r2SCAN predicts that CaO₄ (C2/c, monoclinic) has a formation energy of -1.08 eV/atom.
MACE-MPA-0 (machine-learned potential) gives Y₃Co₇Au₂ (R-3m, rhombohedral) a formation energy of -0.21 eV/atom.
PBEsol+DMFT predicts that Mn₂SiGe (P2₁, monoclinic) (under biaxial strain of +1.6% in the (001) plane) has a largest lasting moment of a d shell in the paramagnet of 0.958 μB, a largest instantaneous moment of a d shell of 2.116 μB and a mass enhancement of the quasiparticles of 2.143.
optB88-vdW predicts that Zr₅Sb₄ (P6₃/mcm, hexagonal) (remark: doubtful: it includes the strain energy of another functional's geometry) has a formation energy of -0.62 eV/atom.
r2SCAN gives MnGe₄Se₅ (Immm, orthorhombic) a density of 5.639 g/cm³, a mean distance to the nearest neighbour of 2.761 Å, a lattice constant a of 3.950 Å, a lattice constant b of 5.591 Å, a lattice constant c of 19.74 Å and a mean distance from the Mn site to its 6 nearest neighbours of 2.749 Å.
HSE06@PBE gives CaCd2P2 (P-3m1) a calculated smallest direct gap of 1.665 eV. In the lab, it shows a band gap of 1.58 eV (powder, photoluminescence).
HSE06 gives Sr₂Co₂In (Immm, orthorhombic) (FM state) a net magnetic moment of 0.64 μB/atom.
PBEsol+DMFT predicts that RbFeCl₃ (Pm-3m, cubic) (uniaxial strain ∥ [001]: +0.75%) has a largest lasting moment of a d shell in the paramagnet of 3.836 μB and a largest instantaneous moment of a d shell of 3.857 μB.